Within HSE06+D3, SiSSe (C2/m) (-4.5% biaxial strain in the (001) plane) is found to have a lattice constant a of 11.29 Å, a lattice constant b of 5.438 Å, a density of 2.972 g/cm³, a mean distance to the nearest neighbour of 2.161 Å, a shortest distance from S to its first shell of neighbours of 2.116 Å and a longest distance from S to its first shell of neighbours of 2.116 Å. In the lab, unstrained SiSSe (phase not stated) shows a density of 2.63 g/cm³ (orthorhombic, shock-synthesised).
Within r²SCAN+rVV10, tin dichloride (C2/m) (biaxial ε∥ = -1.2%, (100) plane) is found to have a calculated smallest direct gap of 2.629 eV. In experiments on unstrained SnCl2 (Pnma), the band gap is 3.9 eV.
Within HSE12s, Zr3TeSe5 (P31m) (lattice fixed to that of Ti3TeSe5) is found to have a calculated band gap of 0.0 eV.
molybdenum tetraboride (P6_3/mmc) was studied in LDA, where its density of states within about 0.2 eV of the Fermi level equals 0.128 states/eV per atom.
PbMg3SeTe3 (Pmm2) was studied in EV93, where its mean electron effective mass equals 0.56 m_e.
Within r2SCAN, RbZn4P3 (R-3m) is found to have a hole mass (harmonic mean over directions) of 0.253 m_e.
Within HSEsol, V2Sn (I4/mmm) is found to have a calculated band gap of 0.0 eV.
Within r2SCAN, MoV2N (C2/m) is found to have a density of 7.460 g/cm³, a mean distance to the nearest neighbour of 1.989 Å, a lattice constant a of 7.881 Å, a lattice constant b of 4.322 Å, a lattice constant c of 2.796 Å and a β of the conventional cell of 97.94 °.
Within PET-MAD-S 1.6 (machine-learned potential), ZrTiZnGa (I-4m2) is found to have a volume of 17 Å³/atom.
Within HISS, TiGeO4 (I-4m2) (-3.6% biaxial strain in the (110) plane) (remark: without LO-TO splitting) is found to have a highest zone-center phonon frequency of 820 cm-1.
Within HISS, AgMnO2 (C2/m) (biaxial ε∥ = -1%, (100) plane) (remark: not the ground state) is found to have a calculated band gap of 2.8 eV. In the lab, unstrained AgMnO2 (C2/m) shows a band gap of 1.43 eV (powder, indirect optical transition).
Within HSE06, Y6NiPdAg4 (C2/m) is found to have a calculated band gap of 0.0 eV.
Sc2PAs (R-3m) was studied in PBEsol, where its volume equals 19 Å³/atom.
RbNa2SbO4 (I-42m) (+3% biaxial strain in the (001) plane) was studied in MACE-MPA-0+D3(BJ) (machine-learned potential), where its volume equals 18 Å³/atom.
Within HSE06, BaCa2PSb (P4mm) is found to have a calculated smallest direct gap of 2.338 eV and a hole mass (harmonic mean over directions) of 1.111 m_e.
Within r2SCAN, InAuNiSn (P3m1) (biaxial ε∥ = -0.75%, (11-20) plane) is found to have a strain normal to the (11-20) plane of 1.056 %.
SrAg2Te2 (P-3m1) was studied in PBEsol, where its lowest optical phonon at the zone centre (negative if imaginary) equals 32.16 cm⁻¹.
Within LDA, TiMnGa2 (P4/mmm) is found to have a calculated band gap of 0.0 eV.
calcium zinc oxysulfide (P6_3mc) (uniaxial [11-20] strain of +1.5%) was studied in LDA, where its energy relative to the unstrained cell equals 1.222 meV/atom and its uniaxial stress, positive in tension equals 1.577 GPa.
LiCaCoH6 (F-43m) (biaxial ε∥ = -1%, (110) plane) was studied in LDA, where its energy relative to the unstrained cell equals 0.676 meV/atom and its mean in-plane stress, positive in tension equals -1.100 GPa.
Within HSE06, WCo3Si4 (R3) is found to have a formation energy of -0.1 eV/atom.
MgAl2O4 spinel (Fd-3m) (-3% biaxial strain in the (110) plane) was studied in PBEsol, where its lowest optical phonon at the zone centre (negative if imaginary) equals 244.0 cm⁻¹, its mean lattice thermal conductivity at 300 K equals 40.90 W/(m K) and its mean lattice thermal conductivity at 300 K with a single isotope of each element equals 41.44 W/(m K). In the lab, unstrained MgAl2O4 (spinel, Fd-3m) shows a thermal conductivity of 0.15 W/(cm K) (single crystal, 298 K).
InFeF6 (P-1) (-0.5% uniaxial strain along [11-20]) was studied in PBEsol, where its highest zone-centre vibration of the computed cell equals 592.1 cm⁻¹, its largest spin moment on one atom equals 4.039 μB, its energy relative to the unstrained cell equals 0.029 meV/atom and its uniaxial stress, positive in tension equals -0.132 GPa.
nitrogen monosulfide (P2_1/c) was studied in PBEsol+D4, where its volume equals 15 Å³/atom.
PbCdSSe (R3m) was studied in r2SCAN, where its volume equals 25 Å³/atom.
SrCaF4 (P4/mmm) was studied in HSE06+BSE, where its binding energy of the lowest direct exciton equals 1.275 eV, its energy of the lowest bright exciton equals 7.890 eV and its refractive index at 589 nm with excitons equals 1.548.
Within r2SCAN, Ag3InSnBi (R3) is found to have a density of 9.349 g/cm³, a mean distance to the nearest neighbour of 2.970 Å, a lattice constant a of 5.884 Å, a lattice constant c of 13.62 Å and a mean distance from the Ag site to its 8 nearest neighbours of 2.999 Å.
KBe4As3 (P4/mmm) was studied in PBEsol, where its lowest optical phonon at the zone centre (negative if imaginary) equals 72.87 cm⁻¹.
Within LDA, Mn4Pd3Pt (P4/mmm) (remark: not the ground state) is found to have a net magnetic moment of 2.2 μB/atom.
BeZn3Te4 (P-43m) (biaxial ε∥ = -0.75%, (111) plane) was studied in r2SCAN, where its static dielectric constant equals 10.
Within PBEsol+DMFT, Ta2TiW3 (Cmmm) is found to have a largest lasting moment of a d shell in the paramagnet of 0.216 μB, a largest instantaneous moment of a d shell of 1.630 μB and a mass enhancement of the quasiparticles of 1.067.
Pb4SnS3Se2 (Imm2) (-3% biaxial strain in the (100) plane) was studied in SevenNet-l3i5 (machine-learned potential), where its lowest optical phonon at the zone centre (negative if imaginary) equals -98.65 cm⁻¹.